Calculated properties

r2SCAN run on YAlB4 [#65] finished: bulk elastic modulus = 181 GPa
r2SCAN run on LiBe2AlO4 [#156] finished: bulk elastic modulus = 180 GPa
r2SCAN run on Mo4O5 [#141] finished: bulk elastic modulus = 156 GPa
r2SCAN+U run on MoF3 [#221] finished: bulk elastic modulus = 102 GPa
r2SCAN run on MgFe2Ir4Al [#99] finished: bulk elastic modulus = 220 GPa
r2SCAN run on V2O3 [#70] finished: bulk elastic modulus = 147 GPa; vs experiment: V2O3 (karelianite, corundum type, R-3c): bulk modulus = 175 GPa (300 K)
r2SCAN run on KGdYCl4 [#1] finished: bulk elastic modulus = 31 GPa
r2SCAN run on Zr2SbAsTe2 [#59] finished: bulk elastic modulus = 84 GPa
PBEsol run on Ba9Nb5Mo7O36 [#5] finished: bulk elastic modulus = 198 GPa
r2SCAN+U run on LiCoO2 [#33] finished: bulk elastic modulus = 89 GPa; vs experiment: LiCoO2 (layered rhombohedral (O3), R-3m): bulk modulus = 141 GPa (powder, 300 K, high-pressure synchrotron XRD)
r2SCAN+rVV10 run on Cs2Te [I-42d] finished: bulk elastic modulus = 9 GPa
r2SCAN run on Sc3Ga5O12 [#230] finished: bulk elastic modulus = 181 GPa
r2SCAN run on β-Mg3As2 finished: bulk elastic modulus = 59 GPa
r2SCAN run on Cr4CoAlB4 [#25] finished: bulk elastic modulus = 249 GPa
r2SCAN+U run on Mo2Si2O7 [#14] finished: bulk elastic modulus = 165 GPa
r2SCAN run on Th3IrH4O4 [Amm2] finished: bulk elastic modulus = 154 GPa